First-principles data

| formula | space group | system | functional | remark | result | expt. |
|---|---|---|---|---|---|---|
| CInNbTi | P6$_{3}$mc, hexagonal | - | SevenNet-0 (machine-learned potential) | - | B$_{0}$ 134 GPa | - |
| Sr | P63/mmc | - | revTPSS | - | electronic DOS in a window of about ±0.2 eV centered on the Fermi energy 1.353 states/eV per atom; average Fermi velocity 2.635 10⁵ m/s | - |
| GeSiSn | Pmm2, orthorhombic | +0.75% strain applied along the [001] axis | PBE | - | electronic DOS in a window of about ±0.4 eV centered on the Fermi energy 0.093 states/eV per atom | - |
| Mg$_{2}$SeTe$_{3}$Zn$_{2}$ | Pmm2, orthorhombic | +1.8% shear deformation between [001] and [010] | PBE | - | theoretical E$_{g}$ 1.3 eV | - |
| TiO$_{2}$ (titanium dioxide) | P4$_{2}$/nmc, tetragonal | cell parameters taken from HfO$_{2}$ | PBE | - | theoretical E$_{g}$ 1.9 eV | unstrained TiO2 (phase not stated): band gap = 3.0 eV (bulk) |
| CHfN$_{4}$Ti$_{4}$ | R3m, rhombohedral | -2% strain applied along the [11$\bar{2}$0] axis | PET-MAD-S 1.6 (machine-learned potential) | - | E(ε) − E(0) 4.969 meV per atom; tension-positive uniaxial stress -7.884 GPa | - |
| Ge$_{2}$N$_{2}$O | Cc, monoclinic | - | PBE | doubtful | direction-averaged hole mass m$_{h}$ (harmonic mean) 0.997 m₀ | - |
| InPS$_{2}$Te$_{2}$ | C2, monoclinic | (001)-plane biaxial strain: -1% | PBE+D3(BJ) | doubtful: the gap is so narrow that the bands may be inverted | direction-averaged hole mass m$_{h}$ (harmonic mean) 0.643 m₀ | - |
| LaLuO$_{6}$Sc$_{2}$ | R32, rhombohedral | - | PBEsol | - | E$_{f}$ -3.5 eV atom⁻¹ | - |
| Mn$_{3}$O$_{8}$Ru | Pm, monoclinic | under uniaxial strain of +1.6% in the [100] direction, other dimensions fixed | PBEsol | not the ground state; doubtful | electronic DOS in a window of about ±0.4 eV centered on the Fermi energy 0.258 states/eV per atom; spin polarisation near the Fermi level 33.69 %; highest spin moment of any atom 2.472 Bohr magnetons | - |
| AsISn$_{2}$ | R$\bar{3}$m, rhombohedral | at 1.5 GPa | LDA | doubtful | electronic DOS in a window of about ±0.2 eV centered on the Fermi energy 0.137 states/eV per atom | - |
| cubic cesium tin bromide | Pm$\bar{3}$m, cubic | (110)-plane biaxial strain: +0.5% | r2SCAN | - | theoretical E$_{g}$ 0.7 eV | - |
| B$_{7}$InN$_{8}$ | Amm2, orthorhombic | at 4 GPa | rev-vdW-DF2 | - | lattice parameter a 2.584 angstrom; lattice constant b 12.17 angstrom; c-axis length 9.334 angstrom; density 3.422 g cm⁻³; average nearest-neighbor distance 1.476 angstrom; shortest N–neighbor distance in the first coordination shell 1.344 angstrom | - |
| FeCoB2 | Amm2 | +4.5% shear strain between [001] and [100] | r2SCAN | - | electronic DOS in a window of about ±0.2 eV centered on the Fermi energy 0.526 states/eV per atom; average Fermi velocity 2.363 10⁵ m/s; spin polarisation near the Fermi level -29.61 %; highest spin moment of any atom 1.536 Bohr magnetons | - |
| AuMg$_{3}$ | P6$_{3}$/mmc, hexagonal | - | r2SCAN | - | density 5.627 g cm⁻³; average nearest-neighbor distance 2.728 angstrom; lattice parameter a 4.667 angstrom; c-axis length 8.443 angstrom; average of the 11 shortest interatomic distances from the Au site 2.909 angstrom | a = 4.64, c = 8.46 Å (DO18) |
| Co | Fm-3m | - | PBE | - | elastic stiffness c12 184.8 GPa; elastic stiffness c44 144.0 GPa; highest spin moment of any atom 1.687 Bohr magnetons; Poisson's ratio (Hill) 0.305; longitudinal wave speed c$_{L}$ in a polycrystal 6.302 km s⁻¹; polycrystalline transverse sound velocity 3.336 km s⁻¹ | C12 = 160 GPa (298 K), C44 = 92 GPa (298 K), Poisson's ratio = 0.337 (β (fcc), 298 K); Co (P63/mmc): longitudinal speed of sound = 5.73 km/s (polycrystal), transverse speed of sound = 3.1 km/s (293 K); Co (cubic close-packed (fcc), nanocrystalline, Fm-3m): ordered moment = 1.8 μB (film, 21.6 nm, for Co, 300 K, SQUID magnetometry) |
| CdIn$_{2}$Te$_{4}$ (cadmium indium telluride) | Fmm2, orthorhombic | - | RPBE | doubtful: it includes the strain energy of another functional's geometry | configurational energy (I$\bar{4}$ ordering taken as zero) 4.523 meV per atom | - |
| AlAsInSb | Pmm2, orthorhombic | - | PBE | - | atomic volume 29 A^3/atom | - |
| brunogeierite (Fe$_{2}$GeO$_{4}$) | - | ε$_{biax}$ = +1.5% in the (111) plane, all other strains zero | PBEsol | - | total magnetic moment per atom 1.1 Bohr magnetons per atom | - |
| BaSrTi$_{2}$O$_{6}$ (BST50) | Fm$\bar{3}$m, cubic | ε$_{biax}$ = +2.4% in the (001) plane, all other strains zero | PBEsol | - | average nearest-neighbor distance 2.158 angstrom; shortest Ba–neighbor distance in the first coordination shell 2.818 angstrom; first-shell Ba bond distance (max.) 2.851 angstrom | - |
| C$_{8}$Si$_{7}$Zr | P3m1, trigonal | - | GFN1-xTB (tight binding) | - | wavenumber of the lowest-lying optical phonon at the Brillouin zone centre (negative if imaginary) 26.85 cm⁻¹ | - |
| AuCuGa$_{2}$O$_{4}$ | P$\bar{6}$m2, hexagonal | at 9 GPa | PET-OMat-S (machine-learned potential) | - | atomic volume 11 A^3/atom | - |
| Ge$_{7}$Si$_{4}$Sn | Cm, monoclinic | - | PBEsol | - | atomic volume 23 A^3/atom | - |
| Cd$_{2}$STe$_{2}$Zn | P3m1, trigonal | - | MACE-MPA-0+D3(BJ) (machine-learned potential) | - | isotropic shear modulus μ (Hill approximation) 10.14 GPa; Young's modulus E in the Hill approximation 28.10 GPa; elastic stiffness c11 53.94 GPa; elastic stiffness c12 35.39 GPa; elastic stiffness c13 27.51 GPa; elastic stiffness c33 82.55 GPa | - |
| RuNiCl6 | - | sheet, +1% biaxial strain in its plane | LDA | - | electron affinity χ 5.9 eV | - |
| FeNiPt | P3m1, trigonal | (0001)-plane biaxial strain: -0.5% | EAM (force field) | - | atomic volume 12 A^3/atom | - |
| In2PI | R3m | at 2 GPa | PBE+D3 | - | conduction-band effective mass 0.35 m₀ | - |
| Cu$_{3}$Ni$_{3}$Sn$_{2}$ | Pm, monoclinic | at 9 GPa | LDA (VWN) | - | electronic DOS in a window of about ±0.2 eV centered on the Fermi energy 0.482 states/eV per atom | - |
| C11b AlCr$_{2}$ | - | +2% strain applied along the [110] axis | PBE | - | lattice parameter a 2.979 angstrom; c-axis length 8.588 angstrom; density 5.710 g cm⁻³; average nearest-neighbor distance 2.451 angstrom; shortest Cr–neighbor distance in the first coordination shell 2.368 angstrom; first-shell Cr bond distance (max.) 2.412 angstrom | unstrained AlCr2 (C11b, I4/mmm): a = 3.005, c = 8.648 Å; unstrained AlCr2 (I4/mmm): density = 5.633 g/cm³ (X-ray) |
| As$_{2}$BGa | R3m, rhombohedral | (10$\bar{1}$0)-plane biaxial strain: +1% | GW (G0W0@PBE) | - | theoretical E$_{g}$ (direct) 0.752 eV | - |
| InS | C2/m | on the lattice of InSe | PBE0 | - | theoretical E$_{g}$ (direct) 2.604 eV | unstrained InS (orthorhombic, Pnnm): smallest direct gap = 2.58 eV (single crystal, 10 K, optical absorption) |
| Na2SiMoO6 | R-3 | - | PBEsol | - | theoretical E$_{g}$ 1.5 eV | - |